Simulation summary

With revPBE, we obtain for Na2Be4(B2O5)(BO3)2 (P1) an a-axis lattice constant of 8.963 Å, a b-axis lattice constant of 13.082 Å, a lattice constant c of 15.499 Å, a unit-cell parameter α of 89.98 degrees, a crystallographic angle β of 89.97 degrees and a unit-cell parameter γ of 69.90 degrees.
Calculations on La3CuGeSe7 (P63) with BEEF-vdW yield an a-axis lattice constant of 10.847 Å and a lattice constant c of 6.273 Å. In the lab, it shows a = 10.725 Å (hexagonal).
Calculations on Rb2Zn3(SeO3)4 (P21/c) with DFT-r2SCAN yield an a-axis lattice constant of 14.129 Å, a b-axis lattice constant of 7.113 Å, a lattice constant c of 14.868 Å and a crystallographic angle β of 94.88 degrees.
With SCAN, we obtain for Ba5In4Te4S7 (Imm2) an a-axis lattice constant of 4.401 Å, a b-axis lattice constant of 39.410 Å and a lattice constant c of 7.411 Å. As measured, Ba5In4Te4S7 (Imm2) has a = 4.376, b = 39.11, c = 7.345 Å (293 K, diffraction, on the paper's own axes).